| Formula | Symmetry | System | Theory | Remark | Result | expt. |
|---|---|---|---|---|---|---|
| ordered Ga0.4Al0.6P0.8As0.2 | #44 | at 4 GPa | PBEsol | - | V/N 20 A^3/atom | - |
| Cu2Al | #63 | - | AM05 | - | V/N 12 A^3/atom | - |
| SrPd2SiAs | I4mm | - | r2SCAN | - | formation energy per atom -0.8 eV atom⁻¹ | - |
| CaLaIrCu | #38 | - | vdW-DF-C09 | - | formation energy per atom -0.4 eV atom⁻¹ | - |
| CaNiPb | P4/nmm | - | WC | without LO-TO splitting | maximum zone-center phonon frequency (no LO-TO splitting) 187 1/cm | - |
| IrPt | #166 | - | LDA | - | electronic density of states near the Fermi level (within about 0.2 eV) 1.302 states/eV per atom; average band velocity magnitude at EF 4.985 10⁵ m/s; directionally averaged bare plasma frequency 8.643 eV; Drude ħω_p (ab-plane component) 8.416 eV; Drude plasma energy ħω_p along the c axis 9.080 eV; (ρλ)_avg over directions 4.154 10⁻¹⁶ Ω m² | - |
| Zr2WTiSi4 | #6 | - | SCAN | doubtful: it includes the strain energy of another functional's geometry | formation energy per atom -0.6 eV atom⁻¹ | - |
| Mg3Cd3Se5Te | #156 | -0.8% uniaxial strain along [0001] | MACE-MPA-0 (machine-learned potential) | - | V/N 30 A^3/atom | - |
| Ca2La2Ir | P4/mmm | - | PET-OMat-S (machine-learned potential) | - | arithmetic mean of the Voigt and Reuss shear moduli 18.77 GPa; VRH Young's modulus 48.75 GPa; elastic stiffness c11 88.55 GPa; elastic stiffness c12 26.76 GPa; elastic stiffness c13 21.00 GPa; elastic stiffness c33 57.61 GPa | - |
| magnesium metasilicate | #72 | - | PBEsol | - | V/N 14 A^3/atom | MgSiO3 (Pbca): volume 10.42 Å³/atom (diffraction) |
| Sr3Ca3SnS8 | #166 | - | r2SCAN+D3(BJ)-ATM | - | electron band mass 0.37 m_0 | - |
| PdCuPO | #129 | - | r2SCAN+SOC | - | electronic density of states near the Fermi level (within about 0.2 eV) 0.590 states/eV per atom | - |